| Formula | Space group | Case | Functional | Remark | Result | expt. |
|---|---|---|---|---|---|---|
| Sn₂PbBa₃O₉ | #164 | - | SevenNet-0 (machine-learned potential) | - | compression modulus 121 GPa | - |
| CuRhMo₃Ti₃ | #146 | - | GGA-PBEsol | - | E_form -0.21 eV per atom | - |
| CdSe | #36 | - | DFT-LDA | - | V/N 27.1 Å³ per atom | CdSe (P63mc): volume 28.05 Å³/atom (diffraction) |
| monoclinic AlNbO4 | C2/m | - | SevenNet-l3i5 (machine-learned potential) | - | V/N 12.2 Å³ per atom | - |
| CaSnTe2 | P4/mmm | - | HLE16 | doubtful | mean high-frequency relative permittivity 16.67; polarization-averaged long-wavelength refractive index 4.082 | - |
| VP | #187 | - | PET-OMAD-S (machine-learned potential) | - | c44 206.4 GPa; highest phonon frequency at q = 0 for the cell used in the calculation 418.1 1/cm; polycrystalline Poisson's ratio ν (Hill average) 0.213; polycrystalline P-wave velocity 8.117 km s⁻¹; transverse elastic wave velocity in the polycrystal 4.902 km s⁻¹; θD from the mean sound velocity 688.6 K | - |
| AuCa₃N | #221 | - | r2SCAN meta-GGA | - | cell parameter a 4.806 Å; crystal density 4.955 g cm⁻³; avg. NN distance rNN 2.602 Å | a = 4.822 Å (diffraction) |
| B2 AlCo | #221 | - | r2SCAN meta-GGA | - | density of states within about 0.2 eV of the Fermi energy 0.399 states/eV per atom; mean Fermi velocity ⟨vF⟩ 3.132 10⁵ m/s | - |
| AuTi₃N | #221 | +2% (001) biaxial strain | HISS | - | V/N 14.0 Å³ per atom | - |
| Au₃Cr | #221 | - | GGA-PBEsol | - | c12 147.9 GPa; c44 38.14 GPa; largest atomic spin magnetic moment 3.836 μB; polycrystalline Poisson's ratio ν (Hill average) 0.423; polycrystalline P-wave velocity 3.441 km s⁻¹; transverse elastic wave velocity in the polycrystal 1.256 km s⁻¹ | - |
| Zr₂TiN | #71 | using the HfZr₂N cell parameters | GGA-PBEsol | without LO-TO splitting | highest phonon wavenumber at q = 0 (without LO–TO splitting) 565 1/cm | - |
| NaPS₂ | #15 | - | N12 | - | V/N 21.2 Å³ per atom | - |
| CoLaP | #109 | +0.8% (001) biaxial strain | HSE06 hybrid DFT | - | density of states within about 0.2 eV of the Fermi energy 0.529 states/eV per atom; E(ε) − E(0) 1.529 meV per atom; average of the two in-plane principal stresses (tension taken as positive) 1.571 GPa | - |
| Mn₂BaSb₂ | #69 | - | r2SCAN meta-GGA | doubtful: it relaxed to a cell whose proportions differ from the given one's by over 8% | total magnetic moment per atom 1.87 μ_B/atom | - |
| Al₄Pt₂Co | #166 | -1.2% (0001) biaxial strain | MACE-MPA-0 (machine-learned potential) | - | E(ε) − E(0) 4.082 meV per atom; average of the two in-plane principal stresses (tension taken as positive) -3.693 GPa | - |
| AuLi₄Cl₃ | #221 | - | r2SCAN meta-GGA | - | orientationally averaged effective hole mass (harmonic average) 0.881 m0 | - |
| Y3LiCu2 | P4/mmm | - | GGA-PBEsol | - | V/N 21.6 Å³ per atom | - |
| scheelite-type CaMoO4 | I41/a | -0.5% biaxial strain in the (110) plane | GGA-PBEsol | - | V/N 12.7 Å³ per atom | unstrained CaMoO4 (I41/a): volume 12.99 Å³/atom (298 K, diffraction) |
| SrAl2C2 | P-3m1 | +1.6% biaxial strain in the (0001) plane | rSCAN | - | E(ε) − E(0) 6.447 meV per atom; average of the two in-plane principal stresses (tension taken as positive) 4.521 GPa | - |
| MoP | #187 | +2% equibiaxial strain in (112̄0), other strain components zero | PET-OMat-S (machine-learned potential) | - | lowest optical phonon frequency at Γ (imaginary shown as negative) 331.1 1/cm | - |
| SrSnF6 | R-3m | - | HSE06 hybrid DFT | - | calculated Eg (direct) 7.258 eV | - |
| Ca₄OS₃ | #31 | [100], [010] shear strain component = +3.6% | PBE0 | - | calculated bandgap energy 4.58 eV | - |
| RhTi₃ | #225 | - | HSE12s | not the ground state; doubtful: the cells may be in different spin or electronic states, so their differences needn't come from the stated change | total magnetic moment per atom 0.78 μ_B/atom | - |
| HfLiZn | P-6m2 | - | PET-OMat-S (machine-learned potential) | - | V/N 17.0 Å³ per atom | - |